Simulation summary

With DFT (r2SCAN), we obtain for Pd8AuAl2 (C2/m) a V/N of 15 Å³ per atom.
Calculations on triclinic VSbP (P1, no. 1) with r²SCAN+rVV10 yield a magnetization M of 0.0 μ_B/atom.
Calculations on monoclinic AgAlTi2O6 (P2_1/m, no. 11) with DFT (r2SCAN) yield a magnetization M of 0.0 μ_B/atom.
Calculations on cubic CdTh4Te3 (Im-3m, no. 229) with r²SCAN+rVV10 yield an elastic shear modulus of 21 GPa and a Young's modulus E of 58 GPa.
With r²SCAN+U+rVV10, we obtain for rhombohedral Fr4MnCl6 (R-3c, no. 167) a B_0 of 17 GPa.
Calculations on triclinic Mg2SiO4 (magnesium orthosilicate) (P1, no. 1) with DFT (r2SCAN) yield a V/N of 13 Å³ per atom. In the lab, Mg2SiO4 (Pnma) shows a volume of 10.36 Å³/atom (295 K, diffraction).
With r²SCAN+rVV10, we obtain for monoclinic CuAlSn2O6 (C2/m, no. 12) a volumetric mass density of 6.01 g/cm³, an energy above the convex hull of competing phases of 183 meV per atom and an E_coh of 5.11 eV atom⁻¹.
Calculations on rhombohedral ScPt2Ga4 (R-3m, no. 166) with DFT-PBEsol yield a magnetization M of 0.0 μ_B/atom.
Calculations on ZrAs2Se5 (C2) with r²SCAN+rVV10 yield a V/N of 26 Å³ per atom.
With r²SCAN+rVV10, we obtain for monoclinic AuRuF7 (C2/m, no. 12) a calculated smallest direct band-gap energy E_g,dir of 0.94 eV.
Calculations on monoclinic GeSiN2S (C2, no. 5) with r²SCAN+rVV10 yield a V/N of 15 Å³ per atom.
Calculations on tetragonal Ti2VMn2C2 (I4/mmm, no. 139) (double counting: fixed, bands: r2scan, kelvin: 600) with r²SCAN+DMFT at 600 K with a fixed double counting, paramagnetic yield a gap in the paramagnetic DMFT spectral function of 0.0 eV, a largest PM-state long-lived site magnetic moment along one axis calculated with DMFT of 0.82 μB and a maximum instantaneous local moment along a single axis (DMFT) of 2.11 μB.
With DFT (r2SCAN), we obtain for the (1 1 4) facet of monoclinic BaLa3Y2ScHfO12 (P2_1, no. 4) a γ_surf of 1.2 J m-2.
Calculations on the (1 1 -2) facet of monoclinic ZrNb3Mn4Si4 (Pm, no. 6) with DFT (r2SCAN) yield a γ_surf of 2.2 J m-2.
With DFT (r2SCAN), we obtain for tetragonal Nb3C3Sb (P4/mmm, no. 123) a V/N of 14 Å³ per atom.
With DFT-PBEsol, we obtain for ScTiMn3Ge (P63mc) a magnetization M of 0.0 μ_B/atom.
With DFT (r2SCAN), we obtain for tetragonal ThCrSiN (P4/nmm, no. 129) a V/N of 19 Å³ per atom.
Calculations on triclinic Tl2NiGeO5 (P-1, no. 2) with r²SCAN+U yield a maximum local moment m_max of 1.68 μB, a saturation magnetisation μ_0M_s of 0.00 T and a lowest energy among non-FM spin configurations, referenced to FM of -5 meV per magnetic atom.
Calculations on full-Heusler Fe2NbAl (Fm-3m, no. 225) with DFT (r2SCAN) yield a ΔE_f of -0.2 eV atom⁻¹.
Calculations on Ho2Cu2O5 (Pna21) with DFT (r2SCAN) yield a ΔE_f of -2.5 eV atom⁻¹.
With r²SCAN+rVV10, we obtain for trigonal Ni2GaAlS5 (P-3m1, no. 164) (remark: the magnetic order is undecided) a maximum local moment m_max of 1.42 μB and a saturation magnetisation μ_0M_s of 0.14 T.
With r²SCAN+rVV10, we obtain for monoclinic Sc4As2S3 (Cm, no. 8) a V/N of 21 Å³ per atom.
With hybrid DFT (HSE06), we obtain for trigonal In2SeS (P3m1, no. 156) a calculated VBM–CBM gap of 1.0 eV.
With r²SCAN+rVV10, we obtain for the (2 0 -1) facet of monoclinic C5H4 (P2_1/m, no. 11) a γ_surf of 0.2 J m-2.